First-principles data

[PBEsol] hexagonal MnCoGe (space group P63/mmc), +2.4% biaxial strain in the (10-10) plane, other dimensions held: electronic DOS in a window of about ±0.2 eV centered on the Fermi energy = 0.804 states/eV per atom, spin polarization P close to the Fermi level = -9.64 %, largest atomic spin magnetic moment = 2.669 μ_B, strain energy per atom = 17.05 meV/atom, average in-plane stress (tensile positive) = 8.562 GPa [experiment: MnCoGe (hexagonal Ni2In-type, P63/mmc): ordered moment 2.4 μB (for Mn, NMR)]
[PBEsol] VMnSi2 (space group F-43m, No. 216): electronic DOS in a window of about ±0.2 eV centered on the Fermi energy = 0.736 states/eV per atom, mean Fermi velocity ⟨v_F⟩ = 3.135 10⁵ m/s, spin polarization P close to the Fermi level = 34.00 %, stiffness matrix element C11 = 172.3 GPa, stiffness matrix element C12 = 186.8 GPa, stiffness matrix element C44 = 107.7 GPa
[PBEsol+SOC] TaMoSe3Te (space group P3m1, No. 156): electronic DOS in a window of about ±0.2 eV centered on the Fermi energy = 0.447 states/eV per atom
[HSEsol+SOC] TaIrCu (space group Cmcm): electronic DOS in a window of about ±0.2 eV centered on the Fermi energy = 0.277 states/eV per atom
[r2SCAN+D3(BJ)-ATM] Ru2CuAl3 (space group Pm, No. 6), in the Ag2CuAl3 lattice: electronic DOS in a window of about ±0.2 eV centered on the Fermi energy = 0.751 states/eV per atom
[LDA] MnP-type tungsten phosphide, +4.5% biaxial strain parallel to (001), zero out-of-plane strain: electronic DOS in a window of about ±0.2 eV centered on the Fermi energy = 0.528 states/eV per atom
[vdW-DF3-opt1] MgScCu (space group P-62m, No. 189): electronic DOS in a window of about ±0.2 eV centered on the Fermi energy = 0.947 states/eV per atom
[HSE06] Ru2Rh (space group C2/c, No. 15): electronic DOS in a window of about ±0.2 eV centered on the Fermi energy = 0.670 states/eV per atom
[PBEsol] HfFeIrTl (space group F-43m, No. 216): electronic DOS in a window of about ±0.2 eV centered on the Fermi energy = 0.362 states/eV per atom, mean Fermi velocity ⟨v_F⟩ = 2.361 10⁵ m/s, G_Hill = 79.55 GPa, Hill-averaged Young's modulus = 210.6 GPa, stiffness matrix element C11 = 270.7 GPa, stiffness matrix element C12 = 163.7 GPa
[r2SCAN] TaPt2 (space group Cmcm), +1.5% shear strain between [001] and [100]: electronic DOS in a window of about ±0.2 eV centered on the Fermi energy = 0.356 states/eV per atom, strain energy per atom = 1.076 meV/atom, shearing stress (τ) = 1.467 GPa
[r2SCAN] bct tin (space group I4/mmm, No. 139): electronic DOS in a window of about ±0.2 eV centered on the Fermi energy = 0.522 states/eV per atom, mean Fermi velocity ⟨v_F⟩ = 15.56 10⁵ m/s
[LDA] BaAgO2 (space group P4/mmm, No. 123): electronic DOS in a window of about ±0.2 eV centered on the Fermi energy = 0.166 states/eV per atom, mean Fermi velocity ⟨v_F⟩ = 7.908 10⁵ m/s
[r2SCAN+SOC] cubic antiperovskite Ca3AuN: electronic DOS in a window of about ±0.2 eV centered on the Fermi energy = 0.420 states/eV per atom
[PBEsol] TaW2MoP4 (space group C2, No. 5): electronic DOS in a window of about ±0.2 eV centered on the Fermi energy = 0.483 states/eV per atom, G_Hill = 141.2 GPa, Hill-averaged Young's modulus = 354.5 GPa, Poisson's ratio (Hill) = 0.255, longitudinal sound velocity v_l (polycrystalline) = 6.252 km s⁻¹, polycrystalline transverse sound velocity = 3.583 km s⁻¹
[LDA] HfZrSe2Te2 (space group P3m1, No. 156): electronic DOS in a window of about ±0.2 eV centered on the Fermi energy = 0.273 states/eV per atom
[LDA] NbRuCu (space group P63/mmc, No. 194): electronic DOS in a window of about ±0.2 eV centered on the Fermi energy = 0.677 states/eV per atom
[LDA] Ru2CuZn (space group P4mm): electronic DOS in a window of about ±0.2 eV centered on the Fermi energy = 0.479 states/eV per atom, mean Fermi velocity ⟨v_F⟩ = 4.594 10⁵ m/s
[HSE06] CuGePAs (space group R3m, No. 160): electronic DOS in a window of about ±0.2 eV centered on the Fermi energy = 0.263 states/eV per atom, mean Fermi velocity ⟨v_F⟩ = 6.820 10⁵ m/s
[PBEsol] TiMoNi (space group I4mm): electronic DOS in a window of about ±0.2 eV centered on the Fermi energy = 0.937 states/eV per atom, mean Fermi velocity ⟨v_F⟩ = 2.750 10⁵ m/s, G_Hill = 41.29 GPa, Hill-averaged Young's modulus = 116.1 GPa, stiffness matrix element C11 = 312.9 GPa, stiffness matrix element C12 = 136.6 GPa
[r2SCAN] W2MoPt (space group P4/mmm, No. 123): electronic DOS in a window of about ±0.2 eV centered on the Fermi energy = 0.720 states/eV per atom, mean Fermi velocity ⟨v_F⟩ = 6.442 10⁵ m/s, G_Hill = 122.5 GPa, Hill-averaged Young's modulus = 324.3 GPa, stiffness matrix element C11 = 390.2 GPa, stiffness matrix element C12 = 267.2 GPa
[HSE06] SrCaIr2Fe2Si4 (space group C222): electronic DOS in a window of about ±0.2 eV centered on the Fermi energy = 0.385 states/eV per atom
[r2SCAN] ruthenium monosilicide (space group Pnma, No. 62): electronic DOS in a window of about ±0.2 eV centered on the Fermi energy = 0.651 states/eV per atom, G_Hill = 115.7 GPa, Hill-averaged Young's modulus = 298.6 GPa, Poisson's ratio (Hill) = 0.290, longitudinal sound velocity v_l (polycrystalline) = 7.011 km s⁻¹, polycrystalline transverse sound velocity = 3.810 km s⁻¹
[r2SCAN] Cr3Al (space group Pm-3n, No. 223): electronic DOS in a window of about ±0.2 eV centered on the Fermi energy = 0.678 states/eV per atom
[MS2] RhHf (space group Pm-3m): electronic DOS in a window of about ±0.2 eV centered on the Fermi energy = 0.926 states/eV per atom, mean Fermi velocity ⟨v_F⟩ = 5.508 10⁵ m/s
[PBEsol] Al5N4P (space group I-4m2, No. 119): electronic DOS in a window of about ±0.2 eV centered on the Fermi energy = 0.089 states/eV per atom
[WC] Lu3InS (space group Pm-3m, No. 221), in the Sc3InS lattice: electronic DOS in a window of about ±0.2 eV centered on the Fermi energy = 0.379 states/eV per atom
[r2SCAN] HfTe (space group Pnma, No. 62): electronic DOS in a window of about ±0.2 eV centered on the Fermi energy = 0.323 states/eV per atom
[HSE06] La3ScO (space group Pm-3m, No. 221): electronic DOS in a window of about ±0.2 eV centered on the Fermi energy = 0.664 states/eV per atom
[r2SCAN] WC-type molybdenum mononitride (space group P-6m2, No. 187), [11-20], [0001] shear strain component = +2.4%: electronic DOS in a window of about ±0.2 eV centered on the Fermi energy = 0.539 states/eV per atom, mean Fermi velocity ⟨v_F⟩ = 6.295 10⁵ m/s, strain energy per atom = 2.030 meV/atom, shearing stress (τ) = 2.864 GPa
[r2SCAN] diiron silicide (space group P-3m1, No. 164), (0001)-plane biaxial strain: +1%: electronic DOS in a window of about ±0.2 eV centered on the Fermi energy = 0.708 states/eV per atom, spin polarization P close to the Fermi level = -27.95 %, largest atomic spin magnetic moment = 2.709 μ_B
[HISS] MnFeZn4 (space group P4/mmm, No. 123), -0.8% [100] uniaxial strain: electronic DOS in a window of about ±0.2 eV centered on the Fermi energy = 0.212 states/eV per atom, spin polarization P close to the Fermi level = -11.07 %, largest atomic spin magnetic moment = 4.326 μ_B, strain energy per atom = 0.520 meV/atom, σ_uniaxial (tensile > 0) = -1.505 GPa
[optB88-vdW] TiNbMoCu (space group F-43m, No. 216), (001)-plane biaxial strain: +1%: electronic DOS in a window of about ±0.2 eV centered on the Fermi energy = 0.988 states/eV per atom, mean Fermi velocity ⟨v_F⟩ = 3.359 10⁵ m/s, strain energy per atom = 1.498 meV/atom, average in-plane stress (tensile positive) = 1.567 GPa